First-principles data

rock salt hafnium nitride
functional: revTPSS
energy of formation: -1.9 eV per atom
measured: formation enthalpy = -373.6 kJ/mol, or -1.936 eV/atom (cubic, 298 K)

KAgHgS$_2$ in C2/m, #12, +3% isotropic strain within the (010) plane
functional: r2SCAN
mean electron mass: 0.23 electron masses

CuAl$_3$As$_2$Se$_2$ in P$\bar{4}$m2, #115
functional: PET-OMat-S (machine-learned potential)
lowest optical phonon at the zone centre (negative if imaginary): 60.79 cm⁻¹

Fe$_2$CuAl$_2$Ga in I4/mmm, #139
functional: PBEsol
lattice constant a: 4.108 Å
lattice constant c: 16.96 Å
density: 6.935 g/cm³
mean distance to the nearest neighbour: 2.453 Å

InGa$_4$P$_2$As$_3$ in Imm2, #44, -1% axial strain in the [010] direction
functional: HSE06
calculated band gap: 1.4 eV

Hf$_5$Ta in P$\bar{6}$2m, #189
functional: PBEsol
energy of formation: 0.1 eV per atom

IrWO4 in I41md, -1.6% uniaxial strain along [100]
functional: CHGNet 0.3.0 (machine-learned potential)
volume: 11 Å³ per atom

Ga$_2$TeS in P4/mmm, #123
functional: PET-OMat-S (machine-learned potential)
volume: 23 Å³ per atom

cubic GeTe in Fm-3m, at 2 GPa
functional: rev-vdW-DF2
volume: 26 Å³ per atom
measured: GeTe (Fm-3m) at ambient pressure: volume = 26.81 Å³/atom (diffraction)

Ba$_4$Ga$_6$O$_{12}$S in I$\bar{4}$3m, #217, lattice parameters set to Sr$_4$Ga$_6$O$_{12}$S values
functional: PBEsol
mean electron mass: 0.42 electron masses

TlInF$_6$ in R$\bar{3}$, #148
functional: RS-DDH
calculated band gap: 6.5 eV

La2Rh4CoAs3 in P-4m2
functional: PBEsol
volume: 18 Å³ per atom

Fe$_2$Co$_7$Pd$_3$ in Cm, #8
functional: BEEF-vdW
density of states within about 0.4 eV of the Fermi level: 0.980 states/eV per atom
spin polarisation near the Fermi level: -67.40 %
largest spin moment on one atom: 2.757 μB

NbNi$_2$Al in P4/mmm, #123, lattice parameters set to NbPd$_2$Al values
functional: AM05
density of states within about 0.2 eV of the Fermi level: 0.864 states/eV per atom
mean Fermi velocity: 3.689 10⁵ m/s

As2PTe3 in P-3m1
functional: rev-vdW-DF2
energy of formation: 0.1 eV per atom

YCrRh$_6$ in P4/mmm, #123
functional: PBEsol
density: 10.94 g/cm³
mean distance to the nearest neighbour: 2.628 Å
lattice constant a: 3.847 Å
lattice constant c: 7.778 Å
mean distance from the Rh site to its 12 nearest neighbours: 2.732 Å

niobium tetrafluoride in I4/mmm, #139, +2% isotropic strain within the (001) plane
functional: vdW-DF3-opt1
density of states within about 0.2 eV of the Fermi level: 0.628 states/eV per atom
energy relative to the unstrained cell: 9.014 meV/atom
mean in-plane stress, positive in tension: 5.522 GPa

Au$_2$MgSiS$_3$Se in Cm, #8
functional: HSE06
onset of strong absorption (10 per μm): 3.227 eV
reflectance at 589 nm: 20.38 %
refractive index at 589 nm: 2.646
extinction coefficient at 589 nm: 0.000
refractive index at 193 nm: 2.231
extinction coefficient at 193 nm: 1.457

Ca$_2$PtRhSi$_2$ in P2$_1$/m, #11, -1.5% isotropic strain within the (001) plane
functional: PBEsol
calculated band gap: 0.0 eV

trigonal selenium in P3$_1$21, #152, under +4.5% shear between [11$\bar{2}$0] and [0001]
functional: r2SCAN+D3(BJ)
remark: doubtful: it relaxed to a cell whose proportions differ from the given one's by over 8%
onset of strong absorption (10 per μm): 1.637 eV
reflectance at 589 nm: 34.69 %
refractive index at 589 nm: 3.768
extinction coefficient at 589 nm: 0.588
refractive index at 193 nm: 1.679
extinction coefficient at 193 nm: 1.167
measured: unstrained Se (P3121): refractive index = 2.79 (single crystal, at 1060 nm, in the basal plane, 293 K)

TaMoFe$_4$ in P$\bar{3}$m1, #164
functional: TM
remark: doubtful
net moment: 0.5 μB per atom

TaMnC in P$\bar{6}$2m, #189
functional: TM
volume: 10 Å³ per atom

ZrMn$_2$P$_2$ in I4/mmm, #139
functional: BLYP
density of states within about 0.2 eV of the Fermi level: 0.784 states/eV per atom

BaPt$_2$As in I$\bar{4}$2d, #122
functional: OFR2
volume: 27 Å³ per atom

Ga$_4$In$_3$N$_7$ in R3m, #160
functional: HSE06
density: 8.021 g/cm³
mean distance to the nearest neighbour: 2.181 Å
lattice constant a: 3.108 Å
lattice constant c: 53.55 Å
mean distance from the In site to its 6 nearest neighbours: 2.274 Å

BaAgNiAl$_5$ in C2/m, #12, uniaxial ε_[010] = +1.5%, ε$_⊥$ = 0
functional: optPBE-vdW
calculated band gap: 0.0 eV

V2FeNi3 in P4/mmm, on the lattice of Mn2FeNi3
functional: LDA
density of states within about 0.2 eV of the Fermi level: 0.819 states/eV per atom
spin polarisation near the Fermi level: 4.40 %
largest spin moment on one atom: 2.074 μB
magnetocrystalline anisotropy (positive for an easy axis): 0.025 meV/atom
magnetocrystalline anisotropy per volume (positive for an easy axis): 0.397 MJ/m³
orbital moment of the most magnetic element: 0.034 μB

HfWTi3C5 in R3m, at 2 GPa
functional: MS0
density of states within about 0.2 eV of the Fermi level: 0.201 states/eV per atom

RbLiCuSe$_2$ in I$\bar{4}$m2, #119
functional: LDA
remark: doubtful: it includes the strain energy of another functional's geometry
energy of formation: -0.8 eV per atom

La$_4$AsSe$_3$ in R$\bar{3}$m, #166
functional: PET-OMat-S (machine-learned potential)
elastic constant C44: 51.39 GPa
Poisson's ratio (Hill average): 0.303
longitudinal speed of sound in a polycrystal: 4.121 km/s
transverse speed of sound in a polycrystal: 2.190 km/s
elastic Debye temperature: 237.8 K

NaCl-type yttrium monoselenide
functional: r2SCAN
volume: 24 Å³ per atom
measured: volume = 23.19 Å³/atom (diffraction)

TiCo$_6$Ge$_6$ in P6/mmm, #191
functional: r2SCAN+rVV10
remark: doubtful: it includes the strain energy of another functional's geometry
energy of formation: -0.2 eV per atom